At the GGA-PBE level, a (001)-oriented surface of Hf2TaC3 (space group No. 139) (20.4 Å thick film) shows a work function of 3.59 eV.
According to GGA-PBEsol, Cd6ZnHg3Se2Te8 (space group No. 5) has a formation energy from the elements of -0.26 eV/atom.
At the GGA-PBEsol level, a (11-20)-oriented surface of ordered Si0.5Ge0.25Sn0.25 (space group No. 160) (6.1 Å layer with hydrogen surface passivation) shows a nucleus-to-nucleus film thickness excluding hydrogen atoms of 4.210 Å and a d_min (non-H atoms only) of 2.342 Å.
According to GGA-PBEsol, K4Na4AsPCl2 (space group No. 6) has a G_VRH of 6.99 GPa, an isotropic Young's modulus in the Voigt–Reuss–Hill (VRH) scheme of 18.07 GPa, an ω_max(Γ) of the simulation cell of 234.1 1/cm, a ΔH_mix relative to K2Na2PCl (Pmn21) and K2Na2AsCl (Pmn21) of 0.474 meV/atom, a Voigt-Reuss-Hill Poisson ratio ν_VRH of 0.293 and a longitudinal wave speed c_L in a polycrystal of 3.417 km/s.
According to PET-OMat-S+D3(BJ) (machine-learned potential), a neutral Te vacancy (VTe) (site 1 of 2) in MoSTe (space group No. 164) (36-atom supercell, elemental reference states) has a formation enthalpy of 2.42 eV.
According to r²SCAN, a neutral Sc vacancy (site 1 of 3) in Sc6InN7 (space group C2/m) (28-atom cell, from the pure elements) (remark: doubtful: it includes the strain energy of another functional's geometry) has a formation enthalpy of 10.13 eV.
At the GGA-PBE level, a (11-20)-oriented surface of ordered Cs0.25K0.75Cl (space group No. 166) (11.6 Å thick film) shows a γ_surf of 0.22 J/m².
At the r²SCAN level, a (010)-oriented surface of ordered Ta0.5Nb0.5P (space group No. 7) (9.4 Å thick film) (remark: doubtful: it includes the strain energy of another functional's geometry) shows a γ_surf of 2.39 J/m².
At the PBE+D3(BJ) level, a two-dimensional (2D) nanosheet of BiSb3Te6 (space group No. 8) (2-layer-thick film) shows a conduction band minimum below the vacuum level of 4.30 eV.
At the HSE06@PBE level, GeSi2O6 (space group No. 5) shows a theoretical max. energy gap near E_F of 6.493 eV and a theoretical HOMO-LUMO gap of 6.493 eV.
At the r2SCAN+D3(BJ) level, a (110)-oriented surface of Nowotny–Juza LiZnP (18.3 Å thick film) shows a γ_surf of 0.92 J/m².
According to HSE06@PBE, a two-dimensional (2D) nanosheet of SiS2 (space group No. 137) (3-layer-thick film) has a conduction band minimum below the vacuum level of 3.60 eV.
At the GGA-PBEsol level, a (110)-oriented surface of beta-SrSi2 (space group No. 141) (6.2 Å thick film) shows a γ_surf of 0.79 J/m².
At the GGA-PBEsol level, a (100)-oriented surface of ordered Sn0.6Ge0.4 (space group No. 127) (8.0 Å thick film) shows a work function of 4.16 eV.
At the HSE06@PBE level, a sheet of BiSbSe2Te (space group R3m) (3 layers) shows a theoretical bandgap energy of 0.85 eV. Measurements on bulk BiSbSe2Te (alloy, R-3m) find a band gap of 0.16 eV (300 K, onset of infrared transmittance).
At the PW91 level, a neutral Si vacancy (VSi) (next to 9 Si, 3 Ti and 2 W) in TiWSi4 (space group No. 22) (periodic cell with 36 atoms) shows a near-Fermi-level density of states (DOS, window half-width ≈ 0.4 eV) of 0.335 states/eV per atom.
At the HSE06@PBE level, a two-dimensional (2D) nanosheet of PtAsF (space group No. 156) (2-layer-thick film) shows a theoretical lowest direct band-gap energy E_dir of 1.373 eV.
According to SevenNet-0 (machine-learned potential), the (010) surface of Hg2ZnSTe2 (space group Imm2) (8.8 Å film) has a γ_surf of 0.08 J/m².
At the GGA-PBEsol level, a neutral Ge-on-Si antisite in GeSiO4 (space group I-4) (30-atom cell, from the pure elements) (remark: doubtful: it includes the strain energy of another functional's geometry) shows a formation enthalpy of 3.54 eV.
According to GGA-PBEsol, Sc2AlInN4 (space group No. 8) has an average volume per atom of 10.8 A^3/atom.
According to GGA-PBE, a (100)-oriented surface of TiCd (space group No. 129) (7.2 Å thick film) has a near-Fermi-level density of states (DOS, window half-width ≈ 0.2 eV) of 1.378 states/eV per atom.
At the r2SCAN+rVV10 level, a neutral Cl vacancy (VCl) (site 2 of 2) in Cs2PtCl3F3 (space group No. 42) (periodic cell with 36 atoms) shows a net spin magnetisation per cell of 1 μ_B and a largest local magnetic moment (spin contribution) of 0.406 μ_B.
According to GGA-PBEsol, NbVC (space group No. 156) has a formation energy from the elements of -0.49 eV/atom.
According to LDA, a two-dimensional (2D) nanosheet of CNH6F (space group No. 160) (2-layer-thick film) (remark: doubtful) has an E_vac − E_VBM of 8.08 eV.
According to WC, an As substitutional on Zn (AsZn) in Mg2ZnSSe2 (space group No. 119) (As doping level: 11.1%) has a net spin magnetisation per cell of 0.923 μ_B and a largest local magnetic moment (spin contribution) of 0.505 μ_B.
At the GGA-PBEsol level, the (110) surface of CaB6 (space group Pm-3m) (11.7 Å film) shows a work function of 5.09 eV. Experiment gives CaB6 (Pm-3m) a work function of 2.86 eV (thermionic emission).
According to GGA-PBEsol, Pb3CdTe4 (space group No. 12) (remark: doubtful: the gap is so narrow that the bands may be inverted) has a hole conductivity effective mass (directional harmonic mean) of 0.137 m_e.
According to vdW-DF, a Nb substitutional on Hf (NbHf) in Li2HfO3 (space group No. 12) (Nb doping level: 16.7%) (remark: doubtful) has a net spin magnetisation per cell of 1 μ_B and a largest local magnetic moment (spin contribution) of 0.702 μ_B.
According to HSE06@PBE, Bi2O2Se (space group No. 139) has a theoretical bandgap energy of 1.20 eV.
At the PBE+D3 level, a neutral Te vacancy (VTe) in Al4TeSe2S (space group No. 156) (periodic cell with 32 atoms) shows a theoretical max. energy gap near E_F of 0.696 eV and a theoretical HOMO-LUMO gap of 0.696 eV.
At the GGA-PBE level, a (11-20)-oriented surface of In3NPAs (space group No. 156) (8.0 Å thick film) shows an E_vac − E_VBM of 4.92 eV.
At the PBE+D3(BJ) level, a Te substitutional on Se (TeSe) in 2H-WSe2 (site fraction 1/16) shows a lattice parameter a of 3.289 Å, a lattice parameter c of 12.87 Å, a ⟨d⟩ from the doped site to its 3 NNs of 2.700 Å and a volumetric strain based on volume per atom of 1.518 %.